Simulation summary

tetragonal K2SO4 (I4/mmm) by hybrid DFT (HSE06) -> mean atomic volume 12.5 Å^3/atom; vs measured: K2SO4 (Pnma): volume 15.36 Å³/atom (200 K, diffraction)